First-principles data

YFe2Al2 in I4/mmm
functional: mBEEF
V/N: 16.8 Å³ per atom

La2TiN2Se2 in I4/mmm
functional: PET-OMat-S+D3(BJ) (machine-learned potential)
V/N: 18.3 Å³ per atom

antiperovskite Ti3InN, -0.8% uniaxial strain along [001]
functional: HSE06
V/N: 14.5 Å³ per atom

Sn3Pb in No. 122
functional: r²SCAN
V/N: 29.0 Å³ per atom

MoW6Al in No. 166
functional: MS1
V/N: 15.5 Å³ per atom

MgMo5Te8 in F-43m
functional: B1WC
V/N: 25.8 Å³ per atom

Ni5In2 in No. 66
functional: PET-OMat-S (machine-learned potential)
V/N: 13.6 Å³ per atom

La3AuN3 in P4/mmm, +2.25% uniaxial strain along [100]
functional: r²SCAN
V/N: 18.7 Å³ per atom

PtZn8 in No. 139
functional: PET-OMAD-S (machine-learned potential)
V/N: 13.9 Å³ per atom

Fe6IrPdAl8 in I4/mmm
functional: PBEsol
V/N: 12.1 Å³ per atom

ordered Hf1.5Zr0.5C in No. 6, -1% uniaxial strain along [010]
functional: SevenNet-l3i5 (machine-learned potential)
V/N: 17.1 Å³ per atom

CrPt4Au3 in No. 139
functional: PBEsol
V/N: 15.4 Å³ per atom

ordered Ga0.625Al0.375P in No. 38
functional: r²SCAN
V/N: 20.3 Å³ per atom

AgSbS2 in I41/amd
functional: LDA
V/N: 19.9 Å³ per atom
expt.: AgSbS2 (C2/c): volume = 23.17 Å³/atom (diffraction)

Sc3SiS2 in No. 71
functional: HSE06
V/N: 18.5 Å³ per atom

ScIrSi3 in No. 107
functional: vdW-DF3-opt1
V/N: 16.3 Å³ per atom

V3CrC4 in No. 123
functional: mBEEF
V/N: 8.7 Å³ per atom

ZnTe in No. 160
functional: PBEsol
V/N: 27.9 Å³ per atom
expt.: ZnTe (F-43m): volume = 28.08 Å³/atom (diffraction)

ScZr4In in No. 65
functional: vdW-DF3-opt2
V/N: 22.3 Å³ per atom

Ba2ZnO3 in No. 164
functional: HSE06
V/N: 16.7 Å³ per atom
expt.: Ba2ZnO3 (C2/c): volume = 17.36 Å³/atom (diffraction)

ThPb in No. 123
functional: PBEsol
V/N: 28.9 Å³ per atom
expt.: ThPb (I41/amd): volume = 29.15 Å³/atom (diffraction)

Ba2Pt2Au2BiAsSn2 in No. 6
functional: SOGGA11
V/N: 25.0 Å³ per atom

Mn2Ir2Co2GaSi in P-4m2
functional: HSE06
V/N: 13.0 Å³ per atom

PuAl2 in No. 191
functional: r²SCAN
remark: not the ground state; doubtful: it relaxed to a cell whose proportions differ from the given one's by over 8%
V/N: 20.4 Å³ per atom

TaTi2SiC4 in No. 156, -4.5% biaxial strain in the (10-10) plane
functional: vdW-DF3-opt2
V/N: 12.1 Å³ per atom

GeSi13 in No. 8, -1.6% uniaxial strain along [010]
functional: PET-OMAD-S (machine-learned potential)
V/N: 20.0 Å³ per atom

NbW3Co8 in No. 115
functional: SevenNet-l3i5 (machine-learned potential)
V/N: 12.3 Å³ per atom

Pb3ZnSTe3 in No. 160
functional: PBEsol
V/N: 35.2 Å³ per atom

NiCu2Sn4 in R-3m, -4.5% biaxial strain in the (0001) plane
functional: r²SCAN
V/N: 18.6 Å³ per atom

Mn in No. 229, at 10 GPa
functional: WC
V/N: 10.2 Å³ per atom
expt.: Mn (I-43m) at ambient pressure: volume = 12.20 Å³/atom (diffraction)

Y3ScIn4O12 in Pm
functional: r2SCAN+D3(BJ)
V/N: 12.6 Å³ per atom

Mn6S4SeTe in No. 8, +1.5% uniaxial strain along [001]
functional: SevenNet-0 (machine-learned potential)
remark: not the ground state
V/N: 24.7 Å³ per atom